SnGeSb4Se8 [Cm], uniaxially strained by +1.5% along [100] by PBE → strain energy 0.511 meV atom⁻¹, uniaxial stress (tension positive) 0.376 GPa
ordered AlAs0.5Sb0.5 [R3m], uniaxially strained by -1% along [11-20] by PET-MAD-S 1.6 (machine-learned potential) (remark: without LO-TO splitting) → highest optical phonon frequency at Γ 354 1/cm
CdHgZnS3 [P3m1], (0001) plane strained biaxially by -3.6% by Stillinger-Weber (force field) → V/N 22.1 Å^3/atom
ScLuAl2Se6 [P21/c] by PBEsol → calculated Eg (direct) 0.537 eV
Sc3GaO6 [R3], same cell size and shape as In3GaO6 by PBE → calculated Eg (direct) 3.920 eV
rock-salt CsBr [Fm-3m] by WC → V/N 46.3 Å^3/atom
tetragonal Fe2As [P4/nmm], (001) plane strained biaxially by +0.75% by PBE → lattice parameter a 3.698 angstrom, c-axis lattice parameter 5.750 angstrom, density 7.883 g/cc, mean NN distance 2.407 angstrom, shortest As nearest-neighbour distance 2.395 angstrom, largest As–ligand distance in the first coordination shell 2.629 angstrom; vs measured: unstrained Fe2As (Cu2Sb type, P4/nmm): a = 3.63, c = 5.97 Å
CuGaO2 [R3m] by PBEsol → V/N 11.8 Å^3/atom; vs measured: CuGaO2 (R-3m): volume 11.32 Å³/atom (diffraction)
TiCoNiSi6 [P3m1] by PBEsol → lattice parameter a 3.661 angstrom, c-axis lattice parameter 10.74 angstrom, density 4.447 g/cc, mean NN distance 2.316 angstrom, shortest Si nearest-neighbour distance 2.250 angstrom, largest Si–ligand distance in the first coordination shell 2.852 angstrom
GaAlO3 [R3], +0.75% biaxial strain in the (0001) plane by PET-OMat-S (machine-learned potential) → V/N 9.9 Å^3/atom
NbW2S6 [P-3m1], 3 GPa by LAK → near-Fermi-level density of states (DOS, window half-width ≈ 0.2 eV) 0.407 states/eV per atom
rock-salt NbC [Fm-3m] by PBEsol → near-Fermi-level density of states (DOS, window half-width ≈ 0.2 eV) 0.361 states/eV per atom, mean carrier speed at the Fermi energy 8.181 10⁵ m/s
AuAgSb3 [C2] by PBEsol → V/N 24.2 Å^3/atom
ordered GaSe0.75S0.25 [P3m1] by r2SCAN+D3(BJ) → directionally averaged hole effective mass (harmonic mean) 0.359 m_e
AlGaN2 [P4/mmm], +1% uniaxial strain along [110], other dimensions held by r2SCAN (remark: without LO-TO splitting) → highest optical phonon frequency at Γ 670 1/cm
LaPbPI2 [P-6m2] by rVV10 → calculated E_gap 0.00 eV
KNaSe [F-43m] by r2SCAN → enthalpy of formation -1.23 eV per atom
ordered Cd0.5Zn0.5Te [R3m], (0001) plane strained biaxially by -4.5% by PBEsol → lattice parameter a 4.222 angstrom, c-axis lattice parameter 22.53 angstrom, density 6.202 g/cc, mean NN distance 2.635 angstrom, shortest Zn nearest-neighbour distance 2.602 angstrom, largest Zn–ligand distance in the first coordination shell 2.603 angstrom
NiAg2Al3 [P4/mmm], -1.5% biaxial strain in the (001) plane by WC → near-Fermi-level density of states (DOS, window half-width ≈ 0.2 eV) 0.314 states/eV per atom
ZrPdSi2 [Pmn21] by PBE → enthalpy of formation -0.64 eV per atom
CdI2-type FeI2, uniaxially strained by +2% along [11-20] by r2SCAN+rVV10 → near-Fermi-level density of states (DOS, window half-width ≈ 0.4 eV) 0.764 states/eV per atom, largest on-site spin moment 3.510 Bohr magnetons, strain energy 2.050 meV atom⁻¹, uniaxial stress (tension positive) 1.052 GPa; vs measured: unstrained FeI2 (CdI2 type, P-3m1): ordered moment 3.7 μB (for Fe)
GdIr3Ga7 [R-3c] by PBE+U → enthalpy of formation -0.52 eV per atom
Bi2O2Se [R3m] by rev-vdW-DF2 (remark: doubtful) → directionally averaged hole effective mass (harmonic mean) 0.396 m_e; vs measured: Bi2O2Se (I4/mmm): hole mass 0.3 m_e (single crystal, transverse, ARPES)
NaCl-type GdS, (11-20) plane strained biaxially by +3% by r2SCAN → calculated E_gap 0.00 eV